DFT results

| formula | space group | system | method | remark | result | expt. |
|---|---|---|---|---|---|---|
| FeBiO4 | Cmmm | - | LDA+U | - | net spin moment 0.83 Bohr magnetons per atom | - |
| CuAu-ordered InGaSb2 | P-4m2 | - | PET-OMAD-S (machine-learned potential) | - | cell volume per atom 31.5 A^3/atom | - |
| VPtGa2 | P4/mmm | - | DFT-PBEsol | - | lowest Γ-point phonon frequency excluding acoustic modes (imaginary reported as negative) 64.93 cm-1 | - |
| tetragonal AuAgSn | P4/nmm | - | PET-OMAD-S (machine-learned potential) | - | ΔHf -0.12 eV/atom | - |
| tetragonal Li3BiS4 | I-42m | - | DFT-r2SCAN | - | lowest Γ-point phonon frequency excluding acoustic modes (imaginary reported as negative) 96.81 cm-1 | - |
| tetragonal BaCu2Se2 | I4/mmm | - | DFT-HSE06 | - | calculated Eg (direct) 1.264 eV | BaCu2Se2 (Pnma): band gap = 1.63 eV (diffuse reflectance) |
| PtAu4 | I4/m | +1.5% biaxial strain in the (100) plane | EAM (force field) | - | cell volume per atom 17.5 A^3/atom | - |
| AlGaP2 | Pmn21 | - | r2SCAN+D3(BJ) | - | mean high-frequency relative permittivity 7.972; orientationally averaged refractive index in the long-wavelength limit 2.824 | - |
| CdZnSeTe | Pmm2 | +3% biaxial strain in the (001) plane, other dimensions held | SOGGA | - | E_strained − E_unstrained 15.27 meV atom⁻¹; average in-plane stress (tensile positive) 2.945 GPa | - |
| rhombohedral Ba4N2HBr | R-3m | - | r2SCAN+D3(BJ)-ATM | - | lowest Γ-point phonon frequency excluding acoustic modes (imaginary reported as negative) 26.40 cm-1; mean high-frequency relative permittivity 5.474; orientationally averaged refractive index in the long-wavelength limit 2.340 | - |
| tetragonal VRuAu2 | P4/mmm | - | DFT-PBEsol | - | cell volume per atom 15.0 A^3/atom | - |
| 2H β-CuCNS | - | +3.6% shear strain between [0001] and [1-100] | DFT-PBEsol | without LO-TO splitting | top zone-centre optical mode 2166 cm-1 | unstrained CuCNS (3-layer polytype, R3m): highest zone-centre phonon = 2173 cm⁻¹ (powder, Raman) |
| TiAl2 | Cmmm | +2.25% shear strain between [100] and [001] | EAM (force field) | - | E_strained − E_unstrained 1.990 meV atom⁻¹; stress in shear 1.706 GPa | - |
| rhombohedral Ag5Pd | R32 | on the lattice of Ag5In | DFT-PBEsol | - | lowest Γ-point phonon frequency excluding acoustic modes (imaginary reported as negative) 66.62 cm-1 | - |
| fluorite-type BaF2 | - | -0.8% biaxial strain in the (110) plane | DFT-HSE06 | - | calculated E_gap 8.80 eV | unstrained BaF2 (Fm-3m): band gap = 10.5 eV |
| La2Al3Ge | Pmm2 | - | DFT-PBEsol | - | cell volume per atom 23.7 A^3/atom | - |
| cubic CaCu4Cd | F-43m | on the lattice of CaCu4In | DFT-PBEsol | - | lowest Γ-point phonon frequency excluding acoustic modes (imaginary reported as negative) 100.3 cm-1 | - |
| rock-salt ScN | Fm-3m | -3% biaxial strain in the (110) plane | DFT-r2SCAN | - | calculated density 4.507 g/cc; average nearest-neighbor distance 2.182 Å; minimum distance from Sc to its nearest neighbors 2.182 Å; distance from Sc to its farthest first-shell neighbor 2.232 Å; relative change in the (110) interplanar spacing 1.472 % | unstrained ScN (B1, Fm-3m): density = 4.21 g/cm³ |
| rhombohedral CsInBr2 | R-3m | +2.25% biaxial strain in the (0001) plane, other dimensions held | BLYP | - | E_strained − E_unstrained 3.465 meV atom⁻¹; average in-plane stress (tensile positive) 0.497 GPa | - |
| Hf2ZnCd | P4/mmm | - | rev-vdW-DF2 | doubtful: the average over energy may be far from the value at the Fermi level itself, and can even change the other way | near-Fermi-level density of states (DOS, window half-width ≈ 0.2 eV) 0.836 states/eV per atom | - |
| monoclinic NiPtGeO6 | Cm | - | r2SCAN+rVV10 | - | calculated density 7.247 g/cc; average nearest-neighbor distance 1.902 Å; lattice parameter a 11.99 Å; cell parameter along the b axis 2.916 Å; c 5.595 Å; lattice angle β of the conventional cell 98.35 deg | - |
| tetragonal Mg5CdPt4Au2 | I4/mmm | - | DFT-r2SCAN | - | lowest Γ-point phonon frequency excluding acoustic modes (imaginary reported as negative) 60.35 cm-1 | - |
| orthorhombic TiIrAl4 | Cmmm | - | MS1 | - | cell volume per atom 18.5 A^3/atom | - |
| rhombohedral In4NP3 | R3m | +2% biaxial strain in the (0001) plane | HSEsol | doubtful: the average over energy may be far from the value at the Fermi level itself, and can even change the other way | near-Fermi-level density of states (DOS, window half-width ≈ 0.2 eV) 0.029 states/eV per atom | - |